DFT results

GGA-PBEsol predicts that zincblende CuI has a reciprocal of the direction-averaged inverse hole effective mass of 0.364 m_0, a Voigt–Reuss–Hill shear modulus of 16.64 GPa, a polycrystalline Young's modulus (Hill) of 45.07 GPa, a stiffness matrix element C11 of 64.23 GPa and a stiffness matrix element C12 of 44.98 GPa. In the lab, CuI (F-43m) shows a hole mass of 1.4 m_e (from emission band temperature shift, exciton-electron collision emission), a C11 of 45.1 GPa (sphalerite) and a C12 of 30.7 GPa (sphalerite). PET-OMAD-S (machine-learned potential) predicts that hexagonal HfTi2NbN4 (P-6m2) has a Voigt–Reuss–Hill shear modulus of 142.3 GPa, a polycrystalline Young's modulus (Hill) of 360.5 GPa, a stiffness matrix element C11 of 472.5 GPa, a stiffness matrix element C12 of 164.4 GPa, a stiffness matrix element C13 of 137.9 GPa and a stiffness matrix element C33 of 497.1 GPa. PET-OMAD-S (machine-learned potential) predicts that trigonal ordered Cd0.5Hg0.5Se (P3m1) has a ΔHf of -0.38 eV atom⁻¹. GGA-PBEsol predicts that TiAl3-type NbGa3 (remark: doubtful) has a ρλ figure of merit for c-axis transport of 35.56 10⁻¹⁶ Ω m². GGA-PBEsol predicts that trigonal Nb2TiC3 (P-3m1) has a ρ of 7.004 g/cm3, a nearest-neighbor distance averaged over all atoms of 2.194 Å, a unit cell dimension a of 3.115 Å, a lattice parameter c of 7.609 Å and an average of the 6 shortest interatomic distances from the Nb site of 2.213 Å. GGA-PBEsol predicts that tetragonal W2PtAl5 (P4/mmm) has a ΔHf of -0.15 eV atom⁻¹. GGA-PBEsol gives tetragonal ordered Zn0.5Hg0.5Se (P-4m2) a computed electronic band gap of 0.00 eV. r²SCAN predicts that orthorhombic TiO2 (Pnma) has an E − E_anatase of 75.08 meV per atom. GGA-PBEsol predicts that tetragonal Zr2Ni (I4/mcm) has an ab-plane electron-phonon resistivity at room temperature of 63.23 uOhm cm, a phonon-limited resistivity along the c axis at room temperature of 72.25 uOhm cm, an electron-phonon interaction constant lambda of 0.726 and an electronic MFP λe (T = 300 K) of 2.303 nm. GGA-PBEsol gives rhombohedral PbCdSe2 (R-3m) a V/N of 25.3 Å³/atom. rSCAN gives orthorhombic Al2Cu (Immm) a density of electronic states g(E) within roughly 0.2 eV on either side of the Fermi level of 0.321 states/eV per atom and a mean carrier speed at the Fermi energy of 11.38 10⁵ m/s. rev-vdW-DF2 gives antiperovskite Sc3InC a V/N of 18.5 Å³/atom. GGA-PBE predicts that L12 Pt3Sn (Pm-3m) has a density of electronic states g(E) within roughly 0.2 eV on either side of the Fermi level of 0.297 states/eV per atom and a mean carrier speed at the Fermi energy of 3.094 10⁵ m/s. GGA-PBEsol gives PbTiO3 (P4mm) (at 8 GPa) a unit cell dimension a of 3.856 Å, a lattice parameter c of 3.920 Å, a ρ of 8.636 g/cm3, a nearest-neighbor distance averaged over all atoms of 2.019 Å, a smallest first-neighbour distance of lead of 2.578 Å and a longest Pb–neighbour distance in the first coordination sphere of 2.734 Å. As measured, PbTiO3 (macedonite, tetragonal perovskite, P4mm) at ambient pressure has a density of 7.82 g/cm³. As measured, PbTiO3 (tetragonal, P4mm) at ambient pressure has a = 3.902, c = 4.147 Å. GGA-PBEsol predicts that phase III KNO3 (4 GPa) has a volume strain εV of -16.96 %. PET-OMAD-S (machine-learned potential) gives cubic ordered Zn0.25Cd0.75Te (P-43m) a V/N of 32.6 Å³/atom. GGA-PBEsol predicts that cubic KTaO3 ((001) biaxial strain, ε = -1.2%) (remark: without LO-TO splitting) has a highest phonon wavenumber at q = 0 (without LO–TO splitting) of 578 1/cm. Measurements on unstrained KTaO3 (Pm-3m) find a highest zone-centre phonon of 543 cm⁻¹ (powder, 300 K, infrared reflectivity). PET-OMat-S+D3(BJ) (machine-learned potential) gives trigonal BaPb2P2 (P-3m1) a ΔHf of -0.34 eV atom⁻¹. HSE gives orthorhombic BN (Fmm2) ((010) biaxial strain, ε = +1%) a computed lowest direct bandgap of 5.832 eV. Measurements on BN (hexagonal (h-BN), P63/mmc) find a smallest direct gap of 6.45 eV (film, doped, 300 K, photocurrent excitation spectroscopy). WC predicts that cubic CsK2P (Fm-3m) (remark: without LO-TO splitting) has a highest phonon wavenumber at q = 0 (without LO–TO splitting) of 123 1/cm. PBE+SOC predicts that rhombohedral HfSiC2 (R3m) has a computed lowest direct bandgap of 1.157 eV. EAM (force field) predicts that hcp Re ((10-10) biaxial strain, ε = +1.5%) (remark: without LO-TO splitting) has a highest phonon wavenumber at q = 0 (without LO–TO splitting) of 241 1/cm. SevenNet-0 (machine-learned potential) gives rhombohedral NaNCO (R3m) ((0001) biaxial strain, ε = +2%) an E(ε) − E(0) of 1.476 meV per atom and a direction-averaged in-plane stress σip (positive for tension) of 0.758 GPa. r²SCAN gives trigonal TiCuAl2 (P3m1) a lowest zone-centre optic mode frequency (negative when imaginary) of 74.79 1/cm.